Computed values

CaAlSiH in P3m1, -2% biaxial strain in the (0001) plane by PBEsol+D3 (remark: doubtful: the gap is so narrow that the bands may be inverted) -> electron effective mass m* 0.38 m_0
ordered Al0.25Sc0.25In0.5N in I-4m2, #119 by r2SCAN+rVV10 -> electron effective mass m* 0.18 m_0
AlN, at 1.5 GPa by PBE+D3(BJ) -> electron effective mass m* 0.31 m_0
antifluorite K2Se in Fm-3m by PBE+D3(BJ) -> electron effective mass m* 0.32 m_0
ordered In0.5Al0.5N in R3m, #160, (0001)-plane biaxial strain: +0.8% by PBE -> electron effective mass m* 0.13 m_0
ordered Mg0.5Zn0.5O in P-4m2, #115, (100)-plane biaxial strain: -2% by PBEsol -> electron effective mass m* 0.27 m_0
zinc-blende BP by RPBE+D3 -> electron effective mass m* 0.31 m_0; vs experiment: electron mass 0.67 m_e (zincblende, 300 K)
cubic perovskite BaSnO3 by r2SCAN+D3(BJ) -> electron effective mass m* 0.20 m_0; vs experiment: BaSnO3 (cubic perovskite, Pm-3m): electron mass 0.36 m_e (film, 7.6e+20 carriers per cm³, heavily n-type doped, nonparabolic band)
NaAgBr2 in P4/mmm, #123 by PBE -> electron effective mass m* 0.23 m_0
SiC in P3m1, #156, at 7.5 GPa by PBEsol -> electron effective mass m* 0.34 m_0; vs experiment: SiC (α, P63mc) at ambient pressure: electron mass 0.6 m_e (averaged effective mass)
ZrGeC2 in R3m, #160 by PBEsol -> electron effective mass m* 0.41 m_0
ceria (CeO2), (001)-plane biaxial strain: +2.25% by WC+SOC (remark: doubtful) -> electron effective mass m* 4.38 m_0
O3-NaRhO2, (0001)-plane biaxial strain: -4.5% by WC -> electron effective mass m* 0.73 m_0
β-cristobalite SiO2 in I-42d, #122, at 4 GPa by PBEsol -> electron effective mass m* 0.51 m_0; vs experiment: SiO2 (amorphous): electron mass 0.5 m_e (film, tunnelling effective mass, thermally grown thin oxide, Fowler-Nordheim tunnelling)
antifluorite Na2Te by PBEsol -> electron effective mass m* 0.21 m_0
CdInGaTe4 in I-4, #82 by RPBE -> electron effective mass m* 0.11 m_0
YScGaN3 in P3m1, #156 by PBEsol -> electron effective mass m* 0.35 m_0
MgO by PBE -> electron effective mass m* 0.35 m_0
zinc-blende ZnSe in F-43m, at 1 GPa by GLLB-SC -> electron effective mass m* 0.12 m_0; vs experiment: ZnSe (F-43m) at ambient pressure: electron mass 0.13 m_e
BaAlGeH in P3m1, -1% biaxial strain in the (0001) plane by PBEsol -> electron effective mass m* 0.26 m_0
rock-salt NaF in Fm-3m, #225 by revPBE -> electron effective mass m* 0.59 m_0
Rb3TaO8 in I-42m by PBEsol+U -> electron effective mass m* 1.33 m_0
rock-salt NaI, at 1.5 GPa by PBEsol -> electron effective mass m* 0.25 m_0
ordered AlP0.5Sb0.5 in P3m1, #156, at 2 GPa by r2SCAN+D4 -> electron effective mass m* 0.19 m_0